First-principles data

PBEsol run on rhombohedral ordered Sn₀.₂Ge₀.₈Se₀.₂Te₀.₈ (No. 160), (11-20) surface plane, 8.4 Å film finished: theoretical bandgap = 0.5 eV
MACE-MPA-0 (machine-learned potential) run on tetragonal calcium iron phosphide CaFe₂P₂ (No. 139) (remark: doubtful: it relaxed to a cell whose proportions differ from the given one's by over 8%) finished: average volume per atom = 15 Å^3/atom [experiment: volume = 14.84 Å³/atom (diffraction)]
r²SCAN run on ilmenite-type MgGeO₃, (0001) surface plane, 13.8 Å film finished: theoretical direct gap E_g,dir = 4.650 eV [experiment: bulk MgGeO3 (Pbca): optical gap = 5.68 eV (polycrystal, 295 K, diffuse reflectance)]
rigid-ion Morse (force field) run on tetragonal ordered Sn₀.₅Ge₀.₅O₂ (No. 119), (1 0 0) surface plane, 3.9 Å film finished: specific surface energy = 1.7 J/m^2